Calculated properties

Q: What does PBEsol give for NbFeB (space group P-62m, no. 189) (remark: doubtful)?
A: The maximum local spin moment is 0.004 Bohr magnetons.

Task: estimate the PBE+U result for V2Cr2TlO10 (space group C2/m).
Answer: maximum local spin moment 1.950 Bohr magnetons

Task: estimate the PBE+U result for La3NiSnO8 (space group Cmcm, no. 63).
Answer: maximum local spin moment 1.500 Bohr magnetons

Task: estimate the HSE06 result for a 2D form of MnBiSbTe4 (in-plane εxx = εyy = +3.6%).
Answer: maximum local spin moment 4.481 Bohr magnetons

Task: estimate the PBE+U result for Co4Ta2O9 (space group P-3c1, no. 165).
Answer: maximum local spin moment 2.730 Bohr magnetons
Experimentally, it has an ordered moment of 2.04 μB (single crystal, for Co, single-crystal neutron diffraction at 15 K).

Task: estimate the rev-vdW-DF2 result for WCrTe4 (space group P-6m2, no. 187) ((0001) biaxial strain, ε = -2.4%) (remark: doubtful: the cells may be in different spin or electronic states, so their differences needn't come from the stated change).
Answer: maximum local spin moment 0.000 Bohr magnetons, energy difference ΔE with respect to the unstrained lattice -22.77 meV/atom and average in-plane stress (tensile positive) -0.310 GPa

Q: What does PBE give for spinel cobalt gallate (under uniaxial strain of +2% in the [110] direction, other dimensions fixed)?
A: The maximum local spin moment is 2.545 Bohr magnetons, the energy difference ΔE with respect to the unstrained lattice is 3.446 meV/atom and the applied uniaxial stress (σ > 0 for tension) is 5.421 GPa.

Task: estimate the PBEsol result for HfVO4 (space group P-4m2, no. 115).
Answer: maximum local spin moment 1.039 Bohr magnetons

Q: What does PBEsol give for NaVO2 (space group R-3m) (+3% biaxial strain in the (001) plane) (remark: not the ground state)?
A: The maximum local spin moment is 1.831 Bohr magnetons, the energy difference ΔE with respect to the unstrained lattice is 14.00 meV/atom and the average in-plane stress (tensile positive) is 7.121 GPa.
As measured, unstrained NaVO2 (C2/m) has an ordered moment of 0.98 μB (powder, for V).

Task: estimate the PBE+U result for MnTaF7 (space group P21/m).
Answer: maximum local spin moment 4.700 Bohr magnetons

Q: What does WC give for CrSBr (space group Pmmn)?
A: The maximum local spin moment is 2.701 Bohr magnetons.
In experiments on it, the ordered moment is 3.09 μB (for Cr, at 1.8 K, by neutron diffraction, on a powder).

Task: estimate the PBEsol result for CdMn2SiO6 (space group P-3m1, no. 164) (remark: not the ground state; doubtful).
Answer: maximum local spin moment 3.550 Bohr magnetons

Q: What does PBE give for a 2D form of vanadium disulfide (VS2) (uniaxially strained by +0.75% along a shortest lattice vector)?
A: The maximum local spin moment is 0.938 Bohr magnetons, the energy difference ΔE with respect to the unstrained lattice is 0.447 meV/atom and the σ2D (uniaxial, tensile positive) is 0.694 N/m.

Q: What does PBE give for La2Mn3Ag9 (space group C222)?
A: The maximum local spin moment is 4.080 Bohr magnetons.

Task: estimate the PBE result for a 2D form of nickel(II) chloride (NiCl2) (in-plane εxx = εyy = +2.4%).
Answer: maximum local spin moment 1.468 Bohr magnetons, energy difference ΔE with respect to the unstrained lattice 7.882 meV/atom and average in-plane stress (tensile positive) 1.421 N/m

Task: estimate the PBE+U result for K2PdNi3O6 (space group C2/m, no. 12).
Answer: maximum local spin moment 1.740 Bohr magnetons

Task: estimate the HSE06 result for HfZr2VN4 (space group Pmm2).
Answer: maximum local spin moment 2.263 Bohr magnetons

Task: estimate the HSE06 result for Mo2VReS8 (space group P-6m2, no. 187).
Answer: maximum local spin moment 0.930 Bohr magnetons

Q: What does r2SCAN give for RbK2FeO3 (space group C2/m, no. 12)?
A: The maximum local spin moment is 3.880 Bohr magnetons.

Q: What does PBE give for YMn4C4 (space group P42/nmc, no. 137)?
A: The maximum local spin moment is 0.470 Bohr magnetons.

Task: estimate the r2SCAN result for SrLaMn3O7 (space group P21, no. 4).
Answer: maximum local spin moment 3.670 Bohr magnetons

Q: What does r2SCAN give for Pb2SnRuO6 (space group P4/mmm, no. 123) (external pressure of 9 GPa) (remark: doubtful)?
A: The maximum local spin moment is 1.411 Bohr magnetons.

Q: What does PBEsol give for Tl2MnGeTe4 (space group I-42m, no. 121)?
A: The maximum local spin moment is 4.057 Bohr magnetons.

Q: What does r2SCAN give for Zn3B2VO8 (space group Pmc21, no. 26)?
A: The maximum local spin moment is 1.050 Bohr magnetons.